1. ordered Hg0.5Zn0.5O (space group R-3m), (10-10) biaxial strain, ε = -0.8%: DFT-HSE06 (remark: doubtful: a label or description may not fit the structure that was computed) a 3.254 Å, cell length c 17.91 Å, calculated density 9.145 g cm⁻³, avg. NN distance rNN 2.003 Å, shortest Hg–X distance (X in the first shell) 1.962 Å, distance from Hg to its farthest first-shell neighbor 1.962 Å
2. RuTi2O6 (space group P312), (0001) biaxial strain, ε = -1.5%: DFT-r2SCAN a 4.854 Å, cell length c 4.500 Å, calculated density 5.295 g cm⁻³, avg. NN distance rNN 1.961 Å, shortest Ru–X distance (X in the first shell) 1.975 Å, distance from Ru to its farthest first-shell neighbor 1.975 Å
3. ordered Ta0.25Nb0.75N (space group P21/m), at a pressure of 12 GPa: DFT-r2SCAN (remark: doubtful: the cell's symmetry or starting geometry may have kept it from a lower structure) a 6.223 Å, b 4.316 Å, cell length c 6.955 Å, calculated density 10.29 g cm⁻³, avg. NN distance rNN 2.125 Å, shortest N–X distance (X in the first shell) 2.059 Å
4. SrMgZnF6 (space group P312), (0001) biaxial strain, ε = -1%: DFT-HSE06 a 5.253 Å, cell length c 5.276 Å, calculated density 3.837 g cm⁻³, avg. NN distance rNN 2.041 Å, shortest Mg–X distance (X in the first shell) 1.983 Å, distance from Mg to its farthest first-shell neighbor 1.983 Å
5. W2Ir4CuNi (space group P4/nmm), (001) biaxial strain, ε = +3%: DFT-r2SCAN a 4.008 Å, cell length c 14.20 Å, calculated density 18.32 g cm⁻³, avg. NN distance rNN 2.675 Å, shortest Ni–X distance (X in the first shell) 2.675 Å, distance from Ni to its farthest first-shell neighbor 2.834 Å
6. TiCo5 (space group Cm), (010) biaxial strain, ε = +1.5%: DFT-PBEsol a 9.252 Å, b 2.502 Å, cell length c 5.959 Å, calculated density 8.547 g cm⁻³, avg. NN distance rNN 2.432 Å, shortest Ti–X distance (X in the first shell) 2.463 Å
7. Pb2Mg2SSe3 (space group P4mm), +1.5% biaxial strain in the (110) plane: DFT-HSE06 a 4.171 Å, cell length c 11.67 Å, calculated density 5.990 g cm⁻³, avg. NN distance rNN 2.681 Å, shortest Se–X distance (X in the first shell) 2.647 Å, distance from Se to its farthest first-shell neighbor 3.506 Å
8. MgGeIn2O5 (space group P3m1): r2SCAN+rVV10 a 3.266 Å, cell length c 12.19 Å, calculated density 5.997 g cm⁻³, avg. NN distance rNN 2.167 Å
9. P2-NaCoO2: DFT-HSE06 a 2.865 Å, cell length c 10.49 Å, calculated density 5.071 g cm⁻³, avg. NN distance rNN 2.026 Å, shortest Co–X distance (X in the first shell) 1.925 Å, distance from Co to its farthest first-shell neighbor 1.925 Å
10. Fe2InGa3Se8 (space group C2), spins ferromagnetic: DFT-PBEsol a 7.794 Å, b 11.16 Å, cell length c 7.799 Å, calculated density 5.228 g cm⁻³, avg. NN distance rNN 2.421 Å, lattice angle β of the conventional cell 90.00 deg
11. MnCo3Al2Ga2 (space group P4/mmm), P4/mmm order with 17% unlike pairs: DFT-PBEsol a 2.802 Å, cell length c 23.75 Å, calculated density 7.571 g cm⁻³, avg. NN distance rNN 2.461 Å
12. W2TiS2Se4 (space group P3m1), -3.6% [11-20] uniaxial strain: r2SCAN+D3(BJ) a 3.301 Å, cell length c 19.61 Å, calculated density 7.307 g cm⁻³, avg. NN distance rNN 2.479 Å, shortest S–X distance (X in the first shell) 2.409 Å, distance from S to its farthest first-shell neighbor 2.429 Å
13. ordered In0.5Ga0.5Se (space group P3m1): HSE06+D3 a 3.885 Å, cell length c 16.77 Å, calculated density 5.188 g cm⁻³, avg. NN distance rNN 2.553 Å
14. TiNbV2N4 (space group P4/mmm), (110) biaxial strain, ε = +1%: DFT-r2SCAN a 3.001 Å, cell length c 8.533 Å, calculated density 6.453 g cm⁻³, avg. NN distance rNN 2.095 Å, shortest Ti–X distance (X in the first shell) 2.093 Å, distance from Ti to its farthest first-shell neighbor 2.139 Å
15. BiTe (space group Fm-3m): DFT-r2SCAN a 6.469 Å, calculated density 8.259 g cm⁻³, avg. NN distance rNN 3.234 Å, shortest Te–X distance (X in the first shell) 3.234 Å, distance from Te to its farthest first-shell neighbor 3.234 Å; vs observed: a = 6.47 Å (halite, 298 K); BiTe (tsumoite, P-3m1): density = 8.16 g/cm³ (measured specific gravity)
16. Cd3HgS2Se2 (space group R3m), (11-20) biaxial strain, ε = +1.6%: DFT-HSE06 a 4.295 Å, cell length c 42.46 Å, calculated density 5.668 g cm⁻³, avg. NN distance rNN 2.606 Å, shortest Cd–X distance (X in the first shell) 2.572 Å, distance from Cd to its farthest first-shell neighbor 2.687 Å
17. HfTi3Se8 (space group C2/m), at 1 GPa: DFT-r2SCAN a 11.49 Å, b 7.231 Å, cell length c 6.455 Å, calculated density 5.906 g cm⁻³, avg. NN distance rNN 2.518 Å, shortest Se–X distance (X in the first shell) 2.508 Å
18. La4Ag2InGa (space group R-3m): DFT-r2SCAN a 5.445 Å, cell length c 26.68 Å, calculated density 6.951 g cm⁻³, avg. NN distance rNN 3.247 Å
19. YZrGe (space group I4/mmm): DFT-r2SCAN a 4.153 Å, cell length c 15.95 Å, calculated density 6.101 g cm⁻³, avg. NN distance rNN 2.970 Å
20. V2MoGe2Si4 (space group C2), at 6 GPa: DFT-r2SCAN a 4.594 Å, b 7.956 Å, cell length c 6.404 Å, calculated density 6.462 g cm⁻³, avg. NN distance rNN 2.494 Å, average distance from the V site to its 10 nearest neighbors 2.595 Å
21. K3TaSeTe3 (space group R3m): DFT-PBEsol a 11.95 Å, cell length c 6.974 Å, calculated density 4.387 g cm⁻³, avg. NN distance rNN 2.781 Å
22. hexagonal Gd2O2S (space group P-3m1), +0.75% biaxial strain in the (11-20) plane: DFT-PBEsol a 3.836 Å, cell length c 6.645 Å, calculated density 7.476 g cm⁻³, avg. NN distance rNN 2.404 Å, shortest Gd–X distance (X in the first shell) 2.283 Å, distance from Gd to its farthest first-shell neighbor 2.313 Å; vs observed: unstrained Gd2O2S (P-3m1): density = 7.3 g/cm³ (Tb-activated phosphor); unstrained Gd2O2S (hexagonal La2O3 type, P-3m1): a = 3.851, c = 6.667 Å
23. RuPd2Pt6 (space group Immm): DFT-r2SCAN a 3.922 Å, b 8.277 Å, cell length c 8.341 Å, calculated density 18.20 g cm⁻³, avg. NN distance rNN 2.732 Å
24. ZnGa2GeO6 (space group P-6m2): r2SCAN+D3(BJ) a 3.184 Å, cell length c 12.17 Å, calculated density 5.806 g cm⁻³, avg. NN distance rNN 1.873 Å
25. LuCo3CuC (space group P6/mmm), -0.8% [0001] uniaxial strain: DFT-r2SCAN a 4.955 Å, cell length c 6.563 Å, calculated density 10.17 g cm⁻³, avg. NN distance rNN 2.162 Å, shortest Lu–X distance (X in the first shell) 2.791 Å, distance from Lu to its farthest first-shell neighbor 3.281 Å
26. CdHgSSe (space group Pmm2): DFT-r2SCAN a 4.273 Å, b 4.276 Å, cell length c 6.021 Å, calculated density 6.401 g cm⁻³, avg. NN distance rNN 2.588 Å
27. C10H10Cl4N2Pt (space group C2/m), at a pressure of 3 GPa: r2SCAN+D3(BJ) a 9.588 Å, b 11.38 Å, cell length c 6.612 Å, calculated density 2.971 g cm⁻³, avg. NN distance rNN 1.319 Å, shortest C–X distance (X in the first shell) 1.075 Å; vs observed: C10H10Cl4N2Pt (C2/m): b = 11.695 Å (single crystal, 173 K, single-crystal X-ray diffraction, on the paper's own axes)
28. GeSi4C2 (space group R3m): DFT-r2SCAN a 3.382 Å, cell length c 60.96 Å, calculated density 3.449 g cm⁻³, avg. NN distance rNN 1.989 Å, shortest Ge–X distance (X in the first shell) 2.053 Å, distance from Ge to its farthest first-shell neighbor 2.424 Å
29. Sc2Fe2CoAl (space group C2/m), (100) biaxial strain, ε = +2%: DFT-PBEsol a 8.496 Å, b 5.015 Å, cell length c 4.999 Å, calculated density 5.529 g cm⁻³, avg. NN distance rNN 2.590 Å, shortest Co–X distance (X in the first shell) 2.466 Å
30. UCoGa5 (space group P4/mmm), +2% [001] uniaxial strain: DFT-r2SCAN a 4.180 Å, cell length c 6.760 Å, calculated density 9.076 g cm⁻³, avg. NN distance rNN 2.599 Å, shortest Co–X distance (X in the first shell) 2.457 Å, distance from Co to its farthest first-shell neighbor 2.457 Å; vs observed: unstrained UCoGa5 (HoCoGa5 type, P4/mmm): a = 4.236, c = 6.728 Å (diffraction); unstrained UCoGa5 (HoGa5Co type, P4/mmm): density = 8.88 g/cm³ (single crystal, X-ray density, X-ray diffraction)
31. Cd2Hg4Se3S3 (space group P1), (010) biaxial strain, ε = -1%: DFT-r2SCAN a 7.327 Å, b 7.443 Å, cell length c 7.335 Å, calculated density 6.879 g cm⁻³, avg. NN distance rNN 2.575 Å, shortest Se–X distance (X in the first shell) 2.637 Å
32. In3GaAl2Sb6 (space group Pmm2): DFT-r2SCAN a 4.493 Å, b 13.48 Å, cell length c 6.365 Å, calculated density 5.162 g cm⁻³, avg. NN distance rNN 2.721 Å